Simulation summary

monoclinic TiTaVSi6 (No. 3) was studied in DFT (PBEsol), where its density of states within about 0.2 eV of the Fermi energy equals 0.299 states/eV per atom. ilmenite LiNbO3 (under 12 GPa) was studied in AM05, where its mean atomic volume equals 10.1 Å3/atom. Experiment gives LiNbO3 (R-3) at ambient pressure a volume of 11.26 Å³/atom (diffraction). Within DFT (r2SCAN), monoclinic Ge2Sb2Te5 (No. 8) (+2.4% biaxial strain parallel to (100)) is found to have a theoretical E_gap of 0.00 eV. Measurements on unstrained Ge2Sb2Te5 (phase not stated) find an optical gap of 0.5 eV (polycrystal, optical absorption). Within optB88-vdW, trigonal WTiSSe3 (No. 156) is found to have a density of states within about 0.2 eV of the Fermi energy of 0.346 states/eV per atom. A two-dimensional crystal of PtTe2 was studied in HSE06@PBE, where its theoretical E_g^dir equals 1.448 eV. Within DFT-LDA, trigonal VPt2Se6 (No. 164) (lattice parameters set to VSn2Se6 values) is found to have a theoretical E_gap of 0.00 eV. Within DFT (PBE), rhombohedral Hf2WTi2C5 (No. 160) (under uniaxial strain of +1.5% in the [1-100] direction) is found to have a density of states within about 0.2 eV of the Fermi energy of 0.236 states/eV per atom, an energy relative to the unstrained structure of 3.553 meV/atom and a stress along the uniaxial loading direction (positive for tension) of 6.834 GPa. hexagonal CsBa2PI2 (No. 187) (applied [0001]–[11-20] shear of +3.38%) was studied in MACE-MPA-0 (machine-learned potential) (remark: without LO-TO splitting), where its highest-frequency Γ mode without LO–TO splitting equals 207 cm-1. Within PET-MAD-S 1.6 (machine-learned potential), monoclinic HfTi5N6 (No. 12) (+1.6% (010) biaxial strain, out-of-plane dimension fixed) is found to have an energy relative to the unstrained structure of 8.818 meV/atom and a mean biaxial stress (tension positive) of 8.533 GPa. Within DFT (PBEsol), cubic HfSiO4 (No. 216) is found to have a mean atomic volume of 22.9 Å3/atom. As measured, HfSiO4 (I41/amd) has a volume of 10.73 Å³/atom (diffraction). Within rigid-ion Morse (force field), ilmenite-type MgTiO3 is found to have a mean atomic volume of 10.6 Å3/atom. In the lab, it shows a volume of 10.25 Å³/atom (diffraction). NbVO5 (Cm) was studied in DFT-LDA, where its theoretical E_g^dir equals 1.895 eV. rhombohedral Ga3AlSb4 (No. 160) (applied [0001]–[1-100] shear of +2.25%) was studied in DFT-LDA, where its average nearest-neighbour interatomic distance equals 2.623 Å, its shortest Al–neighbor distance in the first coordination shell equals 2.631 Å and its longest center-to-vertex distance in the Al coordination polyhedron equals 2.654 Å. Within AM05, tetragonal PdNi3Al4 (No. 123) (remark: doubtful: it includes the strain energy of another functional's geometry) is found to have a heat of formation of -0.70 eV per atom. Within LAK, hexagonal Na2V3S6Te (No. 189) (applied [0001]–[1-100] shear of +3.38%) is found to have a density of states within about 0.4 eV of the Fermi energy of 0.419 states/eV per atom. Within PBEsol+D3, rhombohedral LiSbS2 (No. 166) (under uniaxial strain of +2% in the [11-20] direction) is found to have an energy relative to the unstrained structure of 2.207 meV/atom and a stress along the uniaxial loading direction (positive for tension) of 1.775 GPa. Within DFT (PBE), cubic TiSiO4 (No. 216) is found to have a theoretical E_g^dir of 4.233 eV. monoclinic Si3Ge5 (No. 8) (+1.5% biaxial strain parallel to (001)) was studied in PBE0, where its theoretical E_gap equals 1.33 eV. Within DFT (r2SCAN), orthorhombic TeMoO6 (No. 65) (remark: doubtful) is found to have a directionally averaged hole effective mass (harmonic mean) of 1.681 m₀. Within DFT-LDA, trigonal GeBi2Sb2Te7 (No. 156) (remark: doubtful: the gap is so narrow that the bands may be inverted) is found to have a directionally averaged hole effective mass (harmonic mean) of 0.055 m₀. Within DFT (PBEsol), Pt2Ru2GeSi3 (Pm) is found to have a heat of formation of -0.61 eV per atom. Within DFT (PBE), rock-salt ScN is found to have a mean atomic volume of 11.4 Å3/atom. When ScN (Fm-3m) is measured, the volume is 10.94 Å³/atom (diffraction). Within DFT (PBEsol), tetragonal WO3 (No. 130) (remark: doubtful: it includes the strain energy of another functional's geometry) is found to have a heat of formation of -2.19 eV per atom. In the lab, WO3 (monoclinic, P21/c) shows a formation enthalpy of -842.7 kJ/mol (298 K). Within MS2, tetragonal MgSn5O6 (No. 99) (+0.8% biaxial strain parallel to (001)) is found to have an effective mass of electrons of 0.35 m₀.